First-principles data

| compound | symmetry | case | theory | remark | result | experimental value |
|---|---|---|---|---|---|---|
| Zr4Cu4AlGa3 | P-43m | - | LDA | - | DOS within ~0.4 eV of EF 0.212 states/eV per atom | - |
| InMnF3 | C2/m | (100) surface, 16.2 Å film | r2SCAN | not the ground state | net magnetization 1.00 μB per atom | - |
| RhPd5 | P4/mmm | (110) surface, 7.7 Å film | r2SCAN | doubtful | DOS within ~0.2 eV of EF 1.924 states/eV per atom | - |
| Sr2RuCuO6 | R3 | - | SevenNet-l3i5 (machine-learned potential) | doubtful | formation enthalpy -1.63 eV per atom | - |
| MnSnIn4S8 | R3m | neutral missing In atom (VIn) (6-fold site), periodic cell with 28 atoms | PBEsol | not the ground state | DOS within ~0.4 eV of EF 0.234 states/eV per atom; DOS spin polarization near EF 4.17 %; total magnetic moment per cell 6.893 μ_B; largest single-site spin moment (m_max) 3.334 μ_B | - |
| CrB-type YGe | Cmcm | (100) surface, 6.4 Å film | HSE06 | doubtful: it includes the strain energy of another functional's geometry | surface energy per unit area 1.64 J m-2 | - |
| La3RuSn(010) surface | P21/m | d_slab = 3.6 Å | PBEsol | - | DOS within ~0.2 eV of EF 1.344 states/eV per atom | - |
| Ba3W2O9 | R-3c | Na substituting for Ba, 1 in 6 | r2SCAN+D3(BJ)-ATM | doubtful: it includes the strain energy of another functional's geometry | substitution energy E_sub 5.61 eV | - |
| Fe2P2O7 | - | (010) film, about 12 Å thick | HSE06 | - | net magnetization 0.73 μB per atom | - |
| Y4InS2 | P21/m | Sn-for-In substitution (SnIn), substituted fraction x = 1/4 | r2SCAN+SOC | doubtful: it includes the strain energy of another functional's geometry | substitution energy E_sub -0.48 eV | - |
| Ni2AuSn4 | R-3m | In substituting for Au, 1 in 4 | PBEsol | doubtful | substitution energy E_sub 0.62 eV | - |
| Ti7Cr6(10-11) surface | R-3m | d_slab = 4.1 Å | PBEsol | - | calculated bandgap 0.00 eV | - |
| TlCuSe | P4/nmm | - | r2SCAN+rVV10 | - | unit-cell parameter a 4.022 Å; length of lattice vector c 8.307 Å; density ρ 8.573 g cm⁻³; average nearest-neighbor distance ⟨dNN⟩ 2.727 Å; mean layer spacing 8.307 Å | a = 4.087, c = 8.195 Å (X-ray diffraction) |
| Nb5MoC3N3 | P3m1 | neutral missing Nb atom (VNb) (site 1 of 5), 48-atom supercell, referenced to the pure elements | HSE06 | doubtful: it includes the strain energy of another functional's geometry | ΔEf 3.51 eV | - |
| IrPt4Pd3(100) surface | I4/mmm | d_slab = 3.9 Å | PET-OMat-S (machine-learned potential) | doubtful: the cells may differ in a second way, such as a distortion that only some of them made, so their differences needn't come from the stated change | surface energy per unit area 1.81 J m-2 | - |
| VWMoMn | F-43m | neutral W-on-Mn antisite defect (W_Mn), periodic cell with 32 atoms | r2SCAN+rVV10 | doubtful: the moment doesn't fit the electron count, so bands are partly filled on this k-mesh | calculated energy separation between the highest filled and lowest empty states 0.000 eV | - |